When Nb1 V1 (space group Cmmm) (+2.4% biaxial strain parallel to (010)) is calculated with DFT-PBE, the lattice parameter a is 3.286 Å, the unit cell dimension b is 4.496 Å, the cell length c is 4.376 Å, the ρ$_{calc}$ is 7.391 g/cm³, the average nearest-neighbor distance is 2.736 Å and the minimum distance from Nb to its nearest neighbors is 2.736 Å.
When AgLaI4 (space group Pmc21) is calculated with PET-MAD-S 1.6 (machine-learned potential), the E$_{form}$ is -1.4 eV atom⁻¹.
When Ni1 Pt1 (space group Pm$\bar{3}$m) (same cell size and shape as NiHg) is calculated with DFT-PBEsol (remark: without LO-TO splitting), the ω$_{max}$(Γ) is 135 1/cm.
When delta′-NbN (space group P63/mmc) (+0.8% biaxial strain in the (0001) plane) is calculated with DFT-PBE, the lattice parameter a is 3.006 Å, the cell length c is 5.545 Å, the ρ$_{calc}$ is 8.184 g/cm³, the average nearest-neighbor distance is 2.221 Å, the minimum distance from Nb to its nearest neighbors is 2.221 Å and the longest Nb–neighbour distance in the first coordination sphere is 2.221 Å. When unstrained NbN (phase not stated) is measured, the density is 8470 kg/m³. When unstrained NbN (δ (NbN II), hexagonal, P63/mmc) is measured, a = 2.968, c = 5.535 Å (X-ray powder diffraction).
We ran GFN1-xTB (tight binding) on hcp Ru (space group P63/mmc) (at 8 GPa) and found that its average volume per atom is 14 Å3/atom. In the lab, Ru (P63/mmc) at ambient pressure shows a volume of 13.55 Å³/atom (diffraction).
When Mo (space group Im$\bar{3}$m) is calculated with MACE-MPA-0 (machine-learned potential), the bulk modulus B$_0$ is 307 GPa. In experiments on Mo (Im-3m), the bulk modulus is 261.2 GPa.
We ran rigid-ion Morse (force field) on Ba1 Ca2 O9 Ti3 (space group Cmmm) and found that its average volume per atom is 12 Å3/atom.
When SnGe5N8 (space group Pm) is calculated with PET-OMAD-S (machine-learned potential), the modulus of rigidity (Hill average) is 39.89 GPa and the VRH-averaged elastic modulus E is 109.0 GPa.
When Mg1 O4 S1 (space group Cmcm) (+0.8% uniaxial strain parallel to [010]) is calculated with PET-OMat-S (machine-learned potential), the average volume per atom is 12 Å3/atom. When unstrained Mg1 O4 S1 (Cmcm) is measured, the volume is 11.03 Å³/atom (300 K, diffraction).
When Hg2 S2 Se1 Zn1 (space group P3m1) is calculated with DFT-PBE (remark: without LO-TO splitting), the ω$_{max}$(Γ) is 272 1/cm.
We ran DFT-PBE on Al3 N8 P3 (space group R$\bar{3}$m) and found that its calculated band gap is 0.6 eV.
When SnSi2Ge3 (space group Imm2) (-1% uniaxial strain along [010]) is calculated with SevenNet-l3i5 (machine-learned potential), the ΔE vs. the undeformed cell is 0.609 meV atom⁻¹ and the uniaxial normal stress (compression negative) is -0.810 GPa.
When Mg1 O6 Si2 Zn1 (space group R3) is calculated with HSE06@PBE, the calculated minimum direct energy gap is 6.787 eV.
We ran PBE+U on Cr1 Ni1 O4 Sr1 (space group Pmmn) and found that its magnetization M is 0.6 μB/atom.
When a two-dimensional structure of I4 Nb1 S2 Se2 Ta1 (ε$_{yy}$ = +3%, other strain components zero, y in-plane and ⊥ shortest lattice vector) is calculated with HSE06@PBE, the ionization potential (IP) is 5.4 eV.
We ran PET-MAD-S 1.6 (machine-learned potential) on Cu2 O2 Pb1 (space group C2/c) (+4.5% shear deformation between [100] and [010]) and found that its ΔE vs. the undeformed cell is 1.688 meV atom⁻¹ and its shear component of the stress tensor is 0.825 GPa.
When Zn3Al2S6 (space group R3) is calculated with DFT (r2SCAN), the average volume per atom is 21 Å3/atom.
When Hf4TiCN4 (space group R3m) (-3% biaxial strain in the (10-10) plane) is calculated with SevenNet-0 (machine-learned potential), the average volume per atom is 11 Å3/atom.
We ran DFT-PBE on a two-dimensional structure of Ga1 S1 Se1 Tl1 (remark: doubtful) and found that its electron affinity is 5.3 eV.
When Y2AuAlTe5 (space group P3m1) (+1.6% biaxial strain in the (10-10) plane) is calculated with rev-vdW-DF2, the N(E) within ~0.2 eV of E$_F$ is 0.239 states/eV per atom, the ΔE vs. the undeformed cell is 2.117 meV atom⁻¹ and the average in-plane stress (tensile positive) is 0.748 GPa.
We ran PET-OMAD-S (machine-learned potential) on Al1 Cu1 Mo1 Ni1 (space group Pmmm) (+1% biaxial strain parallel to (001)) and found that its average volume per atom is 13 Å3/atom.
When CuBr-V is calculated with GFN1-xTB (tight binding), the minimum optical phonon frequency ω$_{min}$ at the Γ point (imaginary modes negative) is 39.83 1/cm.
We ran PW91 on Nb1 O4 Sc1 (space group P$\bar{4}$m2) and found that its m$_h$* (harmonic average over directions) is 1.278 mₑ.
We ran DFT-PBE on Cd1 Te2 Zn1 (space group P3m1) and found that its E$_{form}$ is -0.4 eV atom⁻¹.
When a sheet of GeBi2SeTe3 is calculated with revPBE (remark: doubtful), the electron affinity is 5.1 eV.
We ran MACE-MPA-0 (machine-learned potential) on Hf1 Nb1 O6 Sr2 (space group P4/mmm) and found that its minimum optical phonon frequency ω$_{min}$ at the Γ point (imaginary modes negative) is -121.0 1/cm.
When Ba2 Fe1 Nb1 O6 (space group Fm$\bar{3}$m) is calculated with DFT (LDA) (remark: doubtful: it includes the strain energy of another functional's geometry), the E$_{form}$ is -3.0 eV atom⁻¹.
We ran DFT-PBE on Cd1 Fe1 Mg6 O8 (space group P4/mmm) (+0.5% biaxial strain parallel to (001)) and found that its average volume per atom is 10 Å3/atom.
We ran DFT (r2SCAN) on Au2 Cu1 Ni1 (space group C2/m) (at 3 GPa) (remark: doubtful) and found that its N(E) within ~0.2 eV of E$_F$ is 0.527 states/eV per atom.
When Mo1 O6 W1 (space group Fm$\bar{3}$m) (uniaxial ε_[111] = +1%, ε$_⊥$ = 0) is calculated with PET-OMat-S (machine-learned potential), the ΔE vs. the undeformed cell is 1.329 meV atom⁻¹ and the uniaxial normal stress (compression negative) is 2.961 GPa.
When Al1 In1 O3 (space group R3c) is calculated with HSE06@PBE, the calculated minimum direct energy gap is 4.037 eV.
We ran DFT (LDA) on Ge2 Mn1 Ni2 (space group Cmcm) (-3% biaxial strain parallel to (100)) (remark: doubtful) and found that its longest Mn–neighbour distance in the first coordination sphere is 2.708 Å and its strain component in the direction normal to (100) is 2.870 %.